Computed values

At the PW91 level, a two-dimensional crystal of lead(II) oxide shows a valence band maximum below the vacuum level of 4.7 eV. At the DFT-PBEsol level, ordered Hf0.75Zr0.25O2 (#1) (remark: doubtful) shows a directionally averaged hole effective mass (harmonic mean) of 2.638 mₑ. According to DFT (LDA), Ga3NPAs (#156) has a density of states within about 0.2 eV of the Fermi energy of 0.092 states/eV per atom. According to DFT (LDA), bcc vanadium has a C44 of 9.47 GPa, a ν_VRH of 0.441, a speed of sound (longitudinal, polycrystalline) of 6.014 km s⁻¹, a transverse elastic wave velocity in the polycrystal of 1.948 km s⁻¹ and a θD from the mean sound velocity of 284.3 K. Experimentally, V (Im-3m) has a C44 of 43 GPa (bcc, single crystal, 300 K, adiabatic), a Poisson's ratio of 0.365 (isotropic mean value), a longitudinal speed of sound of 5.93 km/s (polycrystal, 295 K, ultrasonic interferometry), a transverse speed of sound of 2.785 km/s (polycrystal, ultrasonic) and a Debye temperature of 380 K (low-temperature value).